* PtSn4 in Ccce: r²SCAN energy of formation -0.24 eV per atom
* SnGeO4 in Pnc2, -1.5% biaxial strain in the (001) plane: r²SCAN volume 10.4 Å³ per atom
* trigonal GaAl2BN4 in P3m1, No. 156: GGA-PBEsol mean electron mass 0.32 electron masses
* MoSTe, freestanding sheet: HSE (remark: doubtful) ionization potential 4.79 eV
* cubic cesium chloride CsCl in Pm-3m, No. 221, under biaxial strain of -1.5% in the (110) plane: LDA calculated band gap 4.89 eV [experiment: unstrained CsCl (Pm-3m): band gap 8.3 eV]
* tetragonal cerium zinc copper oxide CeZnCuO4 in I4mm, No. 107: LAK density of states within about 0.2 eV of the Fermi level 0.120 states/eV per atom
* AgLiCu2Te2 in P-3m1: PET-OMAD-S (machine-learned potential) volume 18.8 Å³ per atom
* monoclinic Sn5S3Se7 in Cm, No. 8: PBE+D3(BJ) lattice constant a 23.03 Å, lattice constant b 3.793 Å, lattice constant c 8.855 Å, density 5.560 g/cm³, mean distance to the nearest neighbour 2.657 Å, β of the conventional cell 106.4 °
* monoclinic palladium iridium platinum germanide Pd3IrPt2Ge3 in Pm, No. 6, under biaxial strain of +3% in the (010) plane: r²SCAN (remark: doubtful) energy relative to the unstrained cell 12.96 meV/atom
* cubic platinum germanide PtGe in F-43m, No. 216, P = 4 GPa: PW91 density of states at the Fermi level 0.426 states/eV per atom, mean Fermi velocity 9.355 10⁵ m/s, elastic constant C11 114.1 GPa, elastic constant C12 126.2 GPa, elastic constant C44 -14.97 GPa
* monoclinic lutetium aluminum oxide LuAlO3 in Cm, No. 8: PBE0@PBE calculated band gap 6.16 eV
* orthorhombic strontium zirconium titanium oxide Sr2ZrTiO6 in Amm2, No. 38: MACE-MPA-0 (machine-learned potential) shear modulus (Hill average) 46.65 GPa, Young's modulus (Hill average) 124.2 GPa, Poisson's ratio (Hill average) 0.332, longitudinal speed of sound in a polycrystal 6.126 km/s, transverse speed of sound in a polycrystal 3.076 km/s, elastic Debye temperature 428.0 K
* tetragonal zirconium titanium indium carbide Zr3Ti3In2C2 in P-4m2, No. 115, under biaxial strain of +2.25% in the (001) plane: GGA-PBE density of states within about 0.2 eV of the Fermi level 0.735 states/eV per atom, energy relative to the unstrained cell 14.22 meV/atom, mean in-plane stress, positive in tension 6.169 GPa
* anatase-type ZrO2, +3% strain along [001], no Poisson relaxation: GGA-PBEsol (remark: without LO-TO splitting) top optical phonon 598 cm⁻¹ [experiment: unstrained ZrO2 (monoclinic, P21/c): highest zone-centre phonon 757 cm⁻¹ (highest Raman-active mode, Raman spectroscopy)]
* trigonal Pt3TeSe5 in P31m, No. 157, under uniaxial strain of +3% in the [11-20] direction: rev-vdW-DF2 mean transverse strain -1.147 %
* tetragonal MoGeSi in I4mm, No. 107, ε_biax = +2% in the (001) plane, all other strains zero: LDA (remark: doubtful) density of states within about 0.2 eV of the Fermi level 0.131 states/eV per atom
* Sr2TiSnO6 in Fm-3m, +1% uniaxial strain along [110]: rigid-ion Morse (force field) energy relative to the unstrained cell 0.941 meV/atom, uniaxial stress, positive in tension 2.360 GPa
* orthorhombic thallium gallium aluminum phosphide TlGaAlP3 in Imm2, No. 44: GGA-PBE hole mass (harmonic mean over directions) 0.183 m_e
* orthorhombic manganese nickel vanadium oxide MnNi2V2O8 in Cmce, No. 64: PBE+U volume 11.6 Å³ per atom
* molybdenum rhenium sulfide MoReS4, freestanding sheet, under an in-plane biaxial strain of -0.8%: GGA-PBE energy relative to the unstrained cell 1.274 meV/atom, mean in-plane stress, positive in tension -0.878 N/m
* trigonal magnesium phosphide Mg3P2 in P-3m1, No. 164: GGA-PBEsol hole mass (harmonic mean over directions) 0.297 m_e, shear modulus (Hill average) 30.24 GPa, Young's modulus (Hill average) 78.44 GPa, elastic constant C11 118.1 GPa, elastic constant C12 55.70 GPa
* coloradoite (HgTe), under uniaxial strain of +1.6% in the [001] direction: r²SCAN energy relative to the unstrained cell 0.401 meV/atom, uniaxial stress, positive in tension 0.345 GPa
* CdIn2Se4 in P-42m, +4.5% shear strain between [110] and [001]: GGA-PBEsol lowest optical phonon at the zone centre (negative if imaginary) 49.49 cm⁻¹
* γ-P3N5 in Imm2, at 6 GPa: GGA-PBEsol lattice constant a 2.604 Å, lattice constant b 12.69 Å, lattice constant c 4.299 Å, density 3.811 g/cm³, mean distance to the nearest neighbour 1.660 Å, shortest distance from P to its first shell of neighbours 1.581 Å [experiment: P3N5 (Imm2): a = 2.617 Å (powder, synchrotron XRD, on the paper's own axes); P3N5 (γ, Imm2) at ambient pressure: density 3.65 g/cm³]
* orthorhombic hafnium zirconium titanium oxide HfZrTi2O8 in C222, No. 21, under biaxial strain of +1% in the (100) plane: GGA-PBE (remark: doubtful) mean electron mass 0.83 electron masses
* trigonal Ga3PAs2 in P3m1, No. 156: LDA volume 21.4 Å³ per atom
* monoclinic Co-Pt-Ni compound CoPt3Ni2 in C2/m, No. 12, ε_biax = +1.5% in the (001) plane, all other strains zero: EAM (force field) energy relative to the unstrained cell 8.172 meV/atom, mean in-plane stress, positive in tension 6.667 GPa
* orthorhombic strontium tin zirconium oxide Sr2SnZrO6 in Amm2, No. 38: HSE06@PBE calculated band gap 3.99 eV
* delta3-MoN, -3% strain along [0001], no Poisson relaxation: r2SCAN+D3(BJ)-ATM (remark: doubtful: the average over energy may be far from the value at the Fermi level itself, and can even change the other way) density of states within about 0.4 eV of the Fermi level 0.344 states/eV per atom
* TiW2MoS8 in P3m1, +1.5% uniaxial strain along [11-20]: GFN1-xTB (tight binding) volume 17.2 Å³ per atom
* γ-TiCu in P4/nmm: r2SCAN+rVV10 density of states within about 0.2 eV of the Fermi level 0.566 states/eV per atom, mean Fermi velocity 4.045 10⁵ m/s
* Fe3Al in Fm-3m, on the lattice of Fe3Ga: GGA-PBE lowest optical phonon at the zone centre (negative if imaginary) 197.5 cm⁻¹